Simulation summary

[r²SCAN] Hf2IrSi2 in C2/m, under 4 GPa pressure: V/N = 16.1 A^3/atom
[GGA-PBEsol] VAl2Mo2C5 in R3m: V/N = 9.6 A^3/atom
[HSE] B2 plutonium monotelluride: V/N = 28.8 A^3/atom; vs experimental value: PuTe (Fm-3m): volume = 29.55 Å³/atom (diffraction)
[GGA-PBEsol] Au4Ag4Sn in I4/mmm: V/N = 17.4 A^3/atom
[LDA] LiAgPb2Te2F2 in P-4m2: V/N = 20.7 A^3/atom
[r²SCAN] Sc6P4SeS in C2: V/N = 18.9 A^3/atom
[r²SCAN] LaY5As6 in C2/m, -1% biaxial strain in the (010) plane: V/N = 25.2 A^3/atom
[GGA-PBEsol] ordered Mg0.75Cd0.25O in R-3m: V/N = 10.3 A^3/atom
[GGA-PBEsol] Sn3AsO4F3 in R3: V/N = 17.8 A^3/atom
[r²SCAN] monoclinic copper(II) oxide: V/N = 10.8 A^3/atom; vs experimental value: volume = 10.13 Å³/atom (diffraction)
[LDA] TiPt3Ag2 in Cmmm: V/N = 15.0 A^3/atom
[r²SCAN] Nb4Mo2Si3Ge in Imma: V/N = 15.5 A^3/atom